DFT results

## Nb₂SSe₂Te (P3m1, #156), P3m1-type order, 8% pairs of dissimilar atoms
rev-vdW-DF2 results
electronic density of states near the Fermi level (within about 0.4 eV): 0.807 states/eV per atom

## MgGeN₂ (R3m, #160), ε_biax = -1.6% in the (0001) plane
MACE-MPA-0+D3(BJ) (machine-learned potential) results
volume: 11.9 Å3/atom

## ordered Ni₂Si₀.₂₅Ge₀.₇₅ (P6̄m2, #187)
DFT (r2SCAN) results
electronic density of states near the Fermi level (within about 0.4 eV): 0.513 states/eV per atom

## Heusler NiCo₂Ge (Fm3̄m, #225)
RPBE results
volume: 11.8 Å3/atom

## Cr₂WMoN₄ (P3m1, #156), ε_biax = +1.6% in the (0001) plane
DFT-PBE results
volume: 9.4 Å3/atom

## zinc-blende VN (F-43m)
CHGNet 0.3.0 (machine-learned potential) results
remark: not the ground state
volume: 11.1 Å3/atom
experimental value: VN (Fm-3m): volume = 8.79 Å³/atom (diffraction)

## Ag₂CuSn (P2₁/m, #11), ε_biax = +2% in the (001) plane
DFT (r2SCAN) results
volume: 17.4 Å3/atom

## CdSn₃O₄ (P4mm, #99), constrained to the ZnSn₃O₄ lattice
HSE06@PBE results
calculated band-gap energy: 0.65 eV